Calculated properties

Task: estimate the vdW-DF3-opt2 result for Ti₂W [#12].
Answer: mean atomic volume 16 A^3/atom

Q: What does HSE06 give for SrSb₂SnO₆ [#146] (+1.5% axial strain in the [0001] direction)?
A: The calculated minimum direct energy gap is 4.282 eV.

Task: estimate the WC result for MgNi₂In [#123].
Answer: calculated bandgap 0.0 eV

Task: estimate the PBEsol result for Rh₄Ga₃Ge [#123].
Answer: near-Fermi-level density of states (DOS, window half-width ≈ 0.2 eV) 0.390 states/eV per atom, Hill-averaged shear modulus GH 59.41 GPa, Young's modulus (Voigt–Reuss–Hill average) 162.7 GPa, elastic stiffness coefficient c11 327.8 GPa, elastic stiffness coefficient c12 105.3 GPa and elastic stiffness coefficient c13 188.7 GPa

Q: What does PET-OMat-S (machine-learned potential) give for PbSi₂CGe₂ [#156] (biaxial ε∥ = +1%, (112̄0) plane)?
A: The mean atomic volume is 21 A^3/atom.

Q: What does PBEsol on HSE06 bands + SOC give for wurtzite InP [P63mc]?
A: The in-plane (ab) hole mobility at room temperature is 152.8 cm2/V·s, the hole mobility parallel to c at room temperature is 100.5 cm2/V·s, the μh along the stress axis at room temperature is 152.8 cm2/V·s and the mean hole mobility transverse to the applied stress at room temperature is 126.6 cm2/V·s.
In experiments on InP (cubic, F-43m), the hole mobility is 150 cm²/(V s) (300 K). In experiments on InP (phase not stated), the hole mobility is 150 cm²/(V s) (high-purity, undoped). In experiments on InP (zincblende, F-43m), the hole mobility is 0.015 m²/(V s) (298 K).

Task: estimate the SG4 result for zinc-blende AlAs [F-43m].
Answer: calculated bandgap 1.2 eV
Experiment gives it a band gap of 2.15 eV (zincblende, 300 K, indirect).

Q: What does rMS-RPBEl give for L12 Fe3Ga [Pm-3m]?
A: The near-Fermi-level density of states (DOS, window half-width ≈ 0.2 eV) is 0.412 states/eV per atom, the mean carrier speed at the Fermi energy is 3.189 10⁵ m/s, the electron spin polarization in an energy window around EF is -57.43 % and the maximum atom-resolved spin moment is 2.431 μ_B.
Measurements on Fe3Ga (Fm-3m) find an ordered moment of 1.7 μB (for Fe).

Q: What does LDA give for ordered Sr₀.₅Ca₀.₅Se₃ [#81]?
A: The directionally averaged hole effective mass (harmonic mean) is 1.166 m0.

Q: What does HSE06+D3 give for 1T-PtS2 [P-3m1] (+3% biaxial strain in the (10-10) plane, other dimensions held) (remark: without LO-TO splitting)?
A: The ω_max(Γ) is 346 1/cm.
In experiments on PtS2 (P-3m1), the highest zone-centre phonon is 343 cm⁻¹ (film, Raman).

Task: estimate the HISS result for V7Mo [I4/mmm].
Answer: calculated bandgap 0.0 eV

Q: What does LDA give for ordered In₀.₅Ga₀.₅P₀.₅As₀.₅ [#160]?
A: The mean atomic volume is 24 A^3/atom.

Task: estimate the PBEsol result for Sc4As3Te [Cmmm].
Answer: near-Fermi-level density of states (DOS, window half-width ≈ 0.2 eV) 0.276 states/eV per atom, Hill-averaged shear modulus GH 55.95 GPa, Young's modulus (Voigt–Reuss–Hill average) 138.4 GPa, Poisson's ratio (Voigt–Reuss–Hill average) 0.236, speed of sound (longitudinal, polycrystalline) 5.538 km/s and shear sound speed (polycrystalline) 3.254 km/s

Task: estimate the PET-OMAD-S (machine-learned potential) result for SrAuP [#187].
Answer: mean atomic volume 23 A^3/atom

Task: estimate the r2SCAN result for SnSi₂ [#119].
Answer: elastic stiffness coefficient c33 122.6 GPa, elastic stiffness coefficient c44 58.87 GPa, Poisson's ratio (Voigt–Reuss–Hill average) 0.227, estimated Vickers hardness (empirical correlation) 7.359 GPa, speed of sound (longitudinal, polycrystalline) 5.922 km/s and shear sound speed (polycrystalline) 3.520 km/s

Q: What does r2SCAN give for Pd5InSb [P4/mmm]?
A: The a-axis lattice constant is 4.070 Å, the lattice constant c is 7.304 Å, the crystallographic density Dx is 10.55 g/cc and the average nearest-neighbour interatomic distance is 2.697 Å.

Q: What does r2SCAN give for Mn₃FeNi₂ [#123] (biaxial ε∥ = +3%, (110) plane)?
A: The lowest optical phonon frequency at Γ (imaginary shown as negative) is 133.7 1/cm.

Q: What does HSE06 give for Ca₂FeO₃ [#71] (remark: doubtful)?
A: The mean atomic volume is 13 A^3/atom.

Q: What does r2SCAN give for Sr₂Au₂ZnSi₅ [#38] (uniaxially strained by +1% along [100], zero transverse strain)?
A: The lowest optical phonon frequency at Γ (imaginary shown as negative) is 70.01 1/cm.

Task: estimate the PBEsol result for Zr₂PdSb₃ [#115].
Answer: ΔEf -0.7 eV atom⁻¹

Task: estimate the r2SCAN result for Ni₂CuSn [#194].
Answer: crystallographic density Dx 9.000 g/cc, average nearest-neighbour interatomic distance 2.429 Å, a-axis lattice constant 4.175 Å, lattice constant c 7.325 Å and mean distance between the copper site and the 8 closest atoms 2.634 Å

Q: What does r2SCAN give for Ni₆In₂N [#225] (remark: without LO-TO splitting)?
A: The ω_max(Γ) is 564 1/cm.

Q: What does r2SCAN+rVV10 give for TiPtTe₄ [#164]?
A: The near-Fermi-level density of states (DOS, window half-width ≈ 0.2 eV) is 0.409 states/eV per atom.

Q: What does optPBE-vdW give for ordered In₀.₄Ga₀.₆P₀.₄As₀.₆ [#44]?
A: The ΔEf is -0.3 eV atom⁻¹.